At the HSE06 level, rhombohedral Lu₆MoO₁₂ (-2% uniaxial strain along [0001]) shows a calculated band gap of 3.34 eV.
At the PBE0 level, monoclinic HgAlInSe₂Te₂ in C2, No. 5 shows a calculated band gap of 2.23 eV.
When unstrained CdS (wurtzite, P63mc) is measured, the band gap is 2.42 eV (at Γ). At the DD-r2SCANH level, wurtzite CdS in P63mc (+1% uniaxial strain along [1-100]) shows a calculated band gap of 2.52 eV.
According to B1WC, monoclinic Cd₅HgS₃TeSe₂ in Cm, No. 8 (-2.4% biaxial strain in the (001) plane) has a calculated band gap of 0.92 eV.
According to HSE06, tetragonal Sc₂S₂Te in I4/mmm, No. 139 has a calculated band gap of 0.97 eV.
According to r2SCAN, monoclinic CrIrZn₄ in C2/m, No. 12 (remark: not the ground state) has a calculated band gap of 0.00 eV.
At the HSE06 level, hexagonal RbPbP in P6₃mc, No. 186 (on the lattice of RbPbAs) shows a calculated band gap of 0.78 eV.
According to HSE06, Na4Au2I5Cl in C2/m has a calculated band gap of 1.99 eV.
According to r2SCAN, monoclinic ordered Zr₀.₅Ti₀.₅N in C2, No. 5 has a calculated band gap of 0.00 eV.
At the HISS level, monoclinic ZrTi₂WC₄ in C2/m, No. 12 shows a calculated band gap of 0.00 eV.
According to evGW0@r2SCAN, cubic Hg₄P₆N₁₂S in I4̄3m, No. 217 has a calculated band gap of 3.47 eV.
According to B1WC, rhombohedral GeBiSe₃ in R3̄, No. 148 has a calculated band gap of 1.05 eV.
At the HSE06 level, pyrochlore lanthanum zirconium oxide shows a calculated band gap of 5.66 eV.
Experiment gives ZnSe (F-43m) a band gap of 2.82 eV. At the optB88-vdW level, rhombohedral zinc monoselenide (ZnSe) in R3m, No. 160 shows a calculated band gap of 1.32 eV.
According to AM05, triclinic ordered Mg₁.₅Zn₀.₅TiSiO₆ in P1, No. 1 has a calculated band gap of 3.49 eV.
At the TASK level, rhombohedral iron triiodide (FeI₃) in R3̄, No. 148 shows a calculated band gap of 0.74 eV.
At the HSE06 level, Na2MnF6 in P-31m (spins alternating (11-20) planes) shows a calculated band gap of 5.45 eV.
According to TASK, trigonal Sn₂PtS₃Se₃ in P3m1, No. 156 (at 3 GPa) has a calculated band gap of 0.57 eV.
At the HSE06 level, tetragonal Sr₂Ca₂Bi₂Se in I4/mmm, No. 139 (at 2 GPa) shows a calculated band gap of 1.05 eV.
According to DD-PBE0, trigonal ScSiTe₃ in P3̄1m, No. 162 has a calculated band gap of 1.08 eV.
At the rSCAN level, HfFeAl5 in P4/mmm (-1.2% biaxial strain in the (110) plane) shows a calculated band gap of 0.00 eV.
At the DD-r2SCANH level, monoclinic In₂PdHg₂Cl₈ in C2/m, No. 12 shows a calculated band gap of 2.83 eV.
At the MGGAC level, trigonal Sc₃TaSn₂ in P3̄m1, No. 164 shows a calculated band gap of 0.00 eV.
At the r2SCAN level, monoclinic CaIr₂In₂ in P2₁/m, No. 11 shows a calculated band gap of 0.00 eV.
At the HSE06 level, ZrTi5AlSb2 in Amm2 shows a calculated band gap of 0.00 eV.
According to SCAN, hexagonal MgZrS₂ in P6₃/mmc, No. 194 has a calculated band gap of 0.57 eV.
According to HISS+SOC, monoclinic Cr₆C₅ in C2/m, No. 12 has a calculated band gap of 0.00 eV.
At the HSE06 level, cubic NbWMn₂ in Pm3̄m, No. 221 shows a calculated band gap of 0.00 eV.
At the r2SCAN level, antiperovskite Li₃SeH (+1% biaxial strain in the (111) plane, other dimensions held) shows a calculated band gap of 4.28 eV.
According to HSE06, orthorhombic W₂Co₃PtNi₂ in Pmm2, No. 25 (+0.75% uniaxial strain along [001]) has a calculated band gap of 0.00 eV.
At the PBEsol level, hexagonal Hf₂Zr₂Al₃ in P6/mmm, No. 191 (+2% biaxial strain in the (0001) plane) shows a calculated band gap of 0.00 eV.
According to r2SCAN+D3(BJ), C6H2F4O2 in P21/c (at 2 GPa) has a calculated band gap of 3.26 eV.